DFT results

Within r2SCAN, orthorhombic FeMnSc (space group No. 74) is found to have a net moment of 0.00 μB per atom.

Within r2SCAN+rVV10, hexagonal F3W (space group No. 193) is found to have a net moment of 0.00 μB per atom.

orthorhombic BTaW (space group No. 63) was studied in PBE, where its net moment equals 0.00 μB per atom.

Within r2SCAN+rVV10, half-Heusler IrSnTa is found to have a net moment of 0.00 μB per atom.

Within r2SCAN, LaGd2Au2 (space group Pbam) is found to have a net moment of 0.00 μB per atom.

monoclinic Fe2KO8P2 (space group No. 14) was studied in r2SCAN+U (remark: the magnetic order is undecided), where its net moment equals 0.00 μB per atom.

trigonal AlAs2InSr (space group No. 164) was studied in r2SCAN+rVV10, where its net moment equals 0.00 μB per atom.

hexagonal BiCaF6Rb (space group No. 174) was studied in r2SCAN, where its net moment equals 0.00 μB per atom.

orthorhombic Cr2NbO8Ta (space group No. 44) was studied in PBEsol, where its net moment equals 0.00 μB per atom.

cubic BCr3 (space group No. 223) was studied in r2SCAN, where its net moment equals 0.00 μB per atom.

Within r2SCAN+rVV10, rhombohedral CrGaSe3 (space group No. 160) (remark: the magnetic order is undecided) is found to have a net moment of 0.60 μB per atom.

tetragonal Cs2O4SnZn (space group No. 82) was studied in r2SCAN+rVV10, where its net moment equals 0.00 μB per atom.

B2 LaZn was studied in r2SCAN, where its net moment equals 0.00 μB per atom.

Within r2SCAN, rhombohedral CMoU (space group No. 166) is found to have a net moment of 0.00 μB per atom.

RaHgSe2 (space group Amm2) was studied in r2SCAN+rVV10, where its net moment equals 0.00 μB per atom.

orthorhombic O6TcTi2 (space group No. 44) was studied in r2SCAN+U, where its net moment equals 0.00 μB per atom.

Within r2SCAN+rVV10, rhombohedral DyLuS3 (space group No. 155) (remark: 4f moments left out) is found to have a net moment of 0.00 μB per atom.

tetragonal Mn2NTi (space group No. 123) was studied in r2SCAN+rVV10 (remark: the magnetic order is undecided), where its net moment equals 0.00 μB per atom.

Within r2SCAN, NaMn2As2 (space group P-3m1) is found to have a net moment of 0.00 μB per atom.

Within r2SCAN, tetragonal SnTh2 (space group No. 140) is found to have a net moment of 0.00 μB per atom.

Within r2SCAN, cubic AuHfTl (space group No. 216) is found to have a net moment of 0.00 μB per atom.

As measured, Mn2FeSn (alloy, P63/mmc) has a saturation moment per atom of 1.045 μB (5 K, neutron powder diffraction). Mn2FeSn (space group P21/m) was studied in PBE, where its net moment equals 0.32 μB per atom.

Within r2SCAN, cubic AlBeNi2 (space group No. 225) is found to have a net moment of 0.00 μB per atom.

Within r2SCAN+rVV10, HgReO4 (space group R-3m) is found to have a net moment of 0.00 μB per atom.

Within r2SCAN+U, Li3Fe2O5 (space group P-1) is found to have a net moment of 0.00 μB per atom.

Within r2SCAN+rVV10, TlBiCdTe3 (space group Cmcm) is found to have a net moment of 0.00 μB per atom.

tetragonal Ga2Ge4MoTc2 (space group No. 107) was studied in PBEsol, where its net moment equals 0.00 μB per atom.

PtAlO2 (space group R-3m) was studied in PBE, where its net moment equals 0.00 μB per atom.

Within PBE, tetragonal La2O6S (space group No. 121) is found to have a net moment of 0.00 μB per atom.

In experiments on Cl3Cr (rhombohedral low-temperature phase, R-3), the saturation moment per atom is 0.75 μB (in a saturating field, 2 K, magnetization). hexagonal Cl3Cr (space group No. 193) was studied in r2SCAN+U+rVV10, where its net moment equals 0.00 μB per atom.

Within r2SCAN, cubic K7LiSi8 (space group No. 205) is found to have a net moment of 0.00 μB per atom.

orthorhombic BeCsF3 (space group No. 62) was studied in r2SCAN0, where its net moment equals 0.00 μB per atom.